Simulation summary

optB88-vdW run on trigonal Pt2HfSeTe5 (P3m1) finished: density of states within about 0.4 eV of the Fermi level = 0.315 states/eV per atom
LDA run on (100)-oriented tetragonal Pt2ThSi2 surface (P4/nmm), 8.5-Å-thick slab finished: density of states within about 0.2 eV of the Fermi level = 0.609 states/eV per atom
SCAN run on (11-20)-oriented rhombohedral ordered SnS0.5Te0.5 surface (R-3m), 6.4-Å-thick slab finished: theoretical band gap = 0.00 eV
AM05 run on ordered Cd0.5Hg0.5Te, (11-20) slab, approx. thickness: 7 Å, orientation: {110} (parent cubic basis), substitution: Se for outermost Te finished: electron affinity = 4.47 eV
BLYP run on Cu4Ni, (001) slab, approx. thickness: 11 Å, orientation: {311} (parent cubic basis), substitution: Fe for outermost Cu finished: density of states within about 0.2 eV of the Fermi level = 0.725 states/eV per atom, spin polarisation near the Fermi level = -52.04 %, largest spin moment on one atom = 3.043 μB
rev-vdW-DF2 run on monoclinic Bi2SbGaTe6 (Cm) finished: lattice constant a = 20.44 Å, lattice constant b = 4.291 Å, lattice constant c = 7.495 Å, density = 7.023 g/cm³, mean distance to the nearest neighbour = 2.961 Å, β of the conventional cell = 98.42 °
TPSS run on cubic Al4BiLa3O12 (Im-3m) (remark: doubtful) finished: hole mass (harmonic mean over directions) = 1.464 m_e
RPBE run on (010)-oriented monoclinic ordered In0.5Ga0.5N surface (Cm), 8.4-Å-thick slab (remark: doubtful: it includes the strain energy of another functional's geometry) finished: surface energy = 1.36 J/m²
rSCAN run on shandite (Pb2Ni3S2), point defect Sn_Pb (site 2 of 2), doped at 1 in 8, biaxially strained by -1.5% in the (0001) plane (remark: doubtful: the moment doesn't fit the electron count, so bands are partly filled on this k-mesh) finished: net spin moment of the cell = 1.015 μB, largest spin moment on one atom = 0.082 μB
PBEsol run on (111)-oriented α-Fe surface, 8.9-Å-thick slab (remark: doubtful) finished: density of states within about 0.2 eV of the Fermi level = 1.193 states/eV per atom
PBEsol run on (100)-oriented tetragonal In3P2Sb surface (I-4m2), 6.5-Å-thick slab (remark: doubtful: the gap is so narrow that the bands may be crossed or inverted) finished: theoretical band gap = 0.05 eV
PBEsol run on monoclinic Al2Ag2SeS3 (C2) finished: theoretical band gap = 1.59 eV
HSE03 run on α-SnO, point defect Cu_Sn, site fraction 1/16 finished: net spin moment of the cell = 1 μB, largest spin moment on one atom = 0.712 μB
SevenNet-0 (machine-learned potential) run on monoclinic NbTaO3 (Cm), point defect O_i[0], 30-atom cell, μi = μi(pure element) finished: formation energy = -1.23 eV
LDA run on (10-10)-oriented trigonal Sn2AuLi surface (P-3m1), 7.4-Å-thick slab (remark: doubtful) finished: density of states within about 0.2 eV of the Fermi level = 0.349 states/eV per atom
PBE run on (11-20)-oriented trigonal Pb3SSeTe surface (P3m1), 8.9-Å-thick slab finished: surface energy = 0.23 J/m²
PBEsol run on LuScPCl (R3m), (11-20) surface, 5.7 Å film finished: work function = 3.10 eV
SevenNet-0+D3(BJ) (machine-learned potential) run on cubic BaZrO3 (Pm-3m) finished: volume = 15.2 Å³ per atom [observed: volume = 14.73 Å³/atom (diffraction)]
r2SCAN run on trigonal MoSi2C3 (P3m1), point defect In_Si (site 4 of 4), 25% In substitution finished: lattice constant a = 3.165 Å, lattice constant c = 16.64 Å, mean distance from the doped site to its 4 nearest neighbours = 2.166 Å, change in volume per atom = 8.140 %
EAM (force field) run on B11 CuTi finished: volume = 14.9 Å³ per atom [observed: volume = 14.22 Å³/atom (diffraction)]
rigid-ion Morse (force field) run on rhombohedral TiCoO3 (R-3) finished: volume = 10.6 Å³ per atom [observed: volume = 10.31 Å³/atom (diffraction)]
PET-OMat-S (machine-learned potential) run on (11-20)-oriented trigonal ordered HgS0.5Se0.5 surface (P3m1), 8.7-Å-thick slab finished: surface energy = 0.09 J/m²
PBEsol run on rhombohedral Ta2LiNaO6 (R3), point defect V_Na[0], 40-atom cell, μi = μi(pure element) finished: formation energy = 5.10 eV
PBEsol run on PdAu (P-6m2), (11-20) surface, 8.4 Å film finished: density of states within about 0.2 eV of the Fermi level = 0.933 states/eV per atom